Simulation summary

hexagonal TaNi<sub>6</sub>Cu (P-6m2) / DFT-PBEsol (remark: without LO-TO splitting) / highest-frequency Γ mode without LO–TO splitting 287 1/cm
trigonal InGaTe (P3m1), +2% [0001] uniaxial strain / PET-OMAD-S (machine-learned potential) (remark: without LO-TO splitting) / highest-frequency Γ mode without LO–TO splitting 136 1/cm
tetragonal MgIn<sub>2</sub>GeN<sub>4</sub> (I-42m) / HSE12 (remark: without LO-TO splitting) / highest-frequency Γ mode without LO–TO splitting 726 1/cm
Mg3MoAs4 (Pmn21) / DFT-r2SCAN (remark: without LO-TO splitting) / highest-frequency Γ mode without LO–TO splitting 316 1/cm
trigonal Ti<sub>6</sub>N<sub>2</sub>O (P-31m) / SevenNet-0 (machine-learned potential) (remark: without LO-TO splitting) / highest-frequency Γ mode without LO–TO splitting 411 1/cm
hexagonal K<sub>4</sub>Na<sub>2</sub>AsP (P-6m2) / DFT-HSE06 (remark: without LO-TO splitting) / highest-frequency Γ mode without LO–TO splitting 170 1/cm
orthorhombic TiW<sub>3</sub>CN<sub>3</sub> (Pmm2) / PET-OMat-S (machine-learned potential) (remark: without LO-TO splitting) / highest-frequency Γ mode without LO–TO splitting 677 1/cm
TeO3 (R-3c), -0.8% biaxial strain in the (10-10) plane / DFT-r2SCAN (remark: without LO-TO splitting) / highest-frequency Γ mode without LO–TO splitting 856 1/cm
orthorhombic stannous oxide (Pmn2<sub>1</sub>), shear strain of +3.6% between the [100] and [001] directions / rev-vdW-DF2 (remark: doubtful: it relaxed to a cell whose proportions differ from the given one's by over 8%; without LO-TO splitting) / highest-frequency Γ mode without LO–TO splitting 440 1/cm
hexagonal Mo<sub>4</sub>GaGeC<sub>2</sub> (P-6m2) / DFT-PBEsol (remark: without LO-TO splitting) / highest-frequency Γ mode without LO–TO splitting 616 1/cm
monoclinic TaPt<sub>5</sub> (C2/m), (001) plane strained biaxially by -1.5% / DFT-PBEsol (remark: without LO-TO splitting) / highest-frequency Γ mode without LO–TO splitting 189 1/cm
tetragonal MoCo<sub>8</sub> (I4/mmm) / DFT-PBEsol (remark: without LO-TO splitting) / highest-frequency Γ mode without LO–TO splitting 285 1/cm
ScRuPtSn (I-4m2) / DFT-HSE06 (remark: without LO-TO splitting) / highest-frequency Γ mode without LO–TO splitting 270 1/cm
orthorhombic ScZrIr<sub>2</sub> (Cmmm) / DFT-PBEsol (remark: without LO-TO splitting) / highest-frequency Γ mode without LO–TO splitting 276 1/cm
trigonal CuPd<sub>2</sub>In<sub>3</sub> (P-3m1) / SevenNet-0 (machine-learned potential) (remark: without LO-TO splitting) / highest-frequency Γ mode without LO–TO splitting 142 1/cm
AgRuGa (Pmmm) / DFT-HSE06 (remark: without LO-TO splitting) / highest-frequency Γ mode without LO–TO splitting 308 1/cm
orthorhombic Cu<sub>2</sub>MnTiS<sub>2</sub>Se<sub>2</sub> (Fmm2) / DFT-PBEsol (remark: not the ground state; without LO-TO splitting) / highest-frequency Γ mode without LO–TO splitting 396 1/cm
rhombohedral Pb<sub>3</sub>CdSe<sub>3</sub>Te (R3m) / DFT-PBEsol (remark: without LO-TO splitting) / highest-frequency Γ mode without LO–TO splitting 147 1/cm
B1 indium(III) nitride, -2.4% biaxial strain parallel to (110), zero out-of-plane strain / DFT-PBEsol (remark: without LO-TO splitting) / highest-frequency Γ mode without LO–TO splitting 354 1/cm; vs measured: InN (F-43m): highest zone-centre phonon 457 cm⁻¹ (film, Raman scattering)
tetragonal zinc silicate (I-42m) / MACE-MPA-0 (machine-learned potential) (remark: without LO-TO splitting) / highest-frequency Γ mode without LO–TO splitting 855 1/cm
monoclinic ZnPS<sub>3</sub> (C2/m) / HSE06+D3(BJ) (remark: without LO-TO splitting) / highest-frequency Γ mode without LO–TO splitting 594 1/cm; vs measured: highest zone-centre phonon 578 cm⁻¹ (at room temperature, by Raman spectroscopy, on a single crystal)
tetragonal YInO<sub>2</sub>S (P4mm) / DFT-r2SCAN (remark: without LO-TO splitting) / highest-frequency Γ mode without LO–TO splitting 560 1/cm
orthorhombic La<sub>2</sub>AlSi (Amm2) / PET-OMAD-S (machine-learned potential) (remark: without LO-TO splitting) / highest-frequency Γ mode without LO–TO splitting 326 1/cm
tetragonal Fe<sub>4</sub>Ga<sub>3</sub> (I4/mmm), lattice fixed to that of Fe<sub>4</sub>Al<sub>3</sub> / DFT-PBEsol (remark: without LO-TO splitting) / highest-frequency Γ mode without LO–TO splitting 284 1/cm